First-principles data

compound & space group & case & experiment & method & remark & result \\
\hline
monoclinic strontium mononitride & C2/m & for T = 300 K & - & r2SCAN & - & median lifetime of the phonons responsible for heat conduction along the easiest heat-flow direction 6.3 ps \\
MgAg4Au & C2/m & - & - & r2SCAN & - & magnitude of the Au quadrupole coupling constant 92.2 MHz; highest pure quadrupole resonance frequency of gold 46.2 MHz \\
monoclinic Ba2SrWO6 & C2/m & Mn(W) defect, growth conditions giving the lowest defect formation energy & - & r²SCAN with HSE06 band edges & - & formation energy (EF = Eg/2) 0.82 eV \\
perovskite YGaO3 & Pnma & interstitial Ga, in the growth that favours it most & - & r²SCAN with HSE06 band edges & further charges may be stable & defect formation energy at the valence band maximum (q = +2) -1.44 eV \\
amorphous AlN/Ga2AsP interface & - & - & - & r²SCAN with hybrid band edges & a learned potential made the glass; this method failed its lab check & conduction-edge offset (AlN relative to Ga2AsP) 0.489 eV \\
HgZnTe2 & R3m & - & - & r²SCAN+rVV10 & - & single-axis rms displacement u_rms (Hg, 298 K) 0.203 Å; single-axis rms displacement u_rms (Zn, 298 K) 0.146 Å; single-axis rms displacement u_rms (Te, 298 K) 0.144 Å \\
monoclinic BiFeO & P2/c & - & - & r²SCAN+rVV10 & - & N(EF) including spin-orbit coupling 0.29 per eV per atom \\
hexagonal Y3Mg3CuAuZn & P-6 & 197Au Mössbauer spectroscopy & - & r2SCAN & - & Au quadrupole splitting 2.00 mm/s; electric field gradient Vzz at Au 18.9 ×10²¹ V/m²; asymmetry parameter η of the Au EFG tensor 0.00 \\
hexagonal Zr3Ir2PtAl3 & P-62m & 193Ir Mössbauer spectroscopy & - & r2SCAN & - & Ir quadrupole splitting 6.92 mm/s; electric field gradient Vzz at Ir 44.8 ×10²¹ V/m²; asymmetry parameter η of the Ir EFG tensor 0.00 \\
trigonal K2Fe(AsO4)2 & P-3 & - & - & r²SCAN+SOC & - & iron orbital moment m_orb for the [1 0.75 0.35] spin direction -0.001 μB; iron orbital moment m_orb for the [−0.29 1 −0.07] spin direction 0.015 μB \\
ScZrFeNi & P4mm & - & - & r²SCAN+SOC & - & Zr orbital moment for magnetization along the c axis -0.011 μB; Fe orbital moment for magnetization along the c axis 0.025 μB; Ni orbital moment for magnetization along the c axis 0.008 μB; mL(Zr) with spins along the a direction -0.009 μB \\
VAgAl2 & P4/mmm & - & - & r2SCAN & - & hull distance 93 meV/atom \\
SrIrV2O8 & P-3m1 & - & - & r2SCAN & - & electric field gradient Vzz at Ir 14.4 ×10²¹ V/m²; asymmetry parameter η of the Ir EFG tensor 0.89 \\
rhombohedral LaAlO3 & R-3c & Al vacancy & - & HSE06 & - & transition level ε(0/3−) measured from the VBM 1.10 eV; transition level ε(0/3−) measured down from the CBM 4.36 eV \\
alpha-silver(II) sulfate & C2/c & - & - & r²SCAN shifted to the HSE06 gap & - & direct contribution to the absorption coefficient at 589 nm 40 per μm \\
trigonal Pt2Al3 & P-3m1 & - & formation enthalpy -475 kJ/mol, or -0.9846 eV/atom (quoted from the de Boer and Pretorius compilations) & PBE0 & - & formation energy per atom -1.17 eV/atom \\
orthorhombic Y2RhIrIn4 & Amm2 & - & - & r2SCAN & - & electric field gradient Vzz at Ir -8.95 ×10²¹ V/m²; asymmetry parameter η of the Ir EFG tensor 0.50; magnitude of the Ir quadrupole coupling constant 177 MHz; highest pure quadrupole resonance frequency of iridium 91.8 MHz \\
orthorhombic LaRh2O5 & Pnma & - & - & HSE06 & - & maximum absolute local magnetic moment on Rh (atomic-sphere integration) 0.44 μB; maximum absolute local magnetic moment on O (atomic-sphere integration) 0.21 μB \\
tetragonal Ti2Ir & I4/mmm & - & - & r2SCAN & - & electron population outside the atomic regions per formula unit 0.19 \\
tetragonal Sr2AuGa7 & P4mm & 197Au Mössbauer spectroscopy & - & r2SCAN & - & Au quadrupole splitting -1.46 mm/s; electric field gradient Vzz at Au -13.7 ×10²¹ V/m²; asymmetry parameter η of the Au EFG tensor 0.00 \\
monoclinic Zn2Sn2Sb3As & C2 & - & - & r²SCAN+rVV10 & - & single-axis rms displacement u_rms (Zn, 298 K) 0.122 Å; single-axis rms displacement u_rms (Sn, 298 K) 0.107 Å; single-axis rms displacement u_rms (Sb, 298 K) 0.106 Å; single-axis rms displacement u_rms (As, 298 K) 0.104 Å \\
tetragonal Rb2VCl4F & P4/mmm & - & - & r²SCAN+U+rVV10 & - & smallest spin wave velocity 0.85 km s⁻¹ \\
1L-GeBi2Te4/1L-MoSeTe & - & - & - & r²SCAN+rVV10 & - & interface dipole energy 0.089 eV \\
BaMg2AuGe & I4mm & - & - & r2SCAN & - & electric field gradient Vzz at Au -18.9 ×10²¹ V/m²; asymmetry parameter η of the Au EFG tensor 0.00; magnitude of the Au quadrupole coupling constant 250 MHz; highest pure quadrupole resonance frequency of gold 125 MHz \\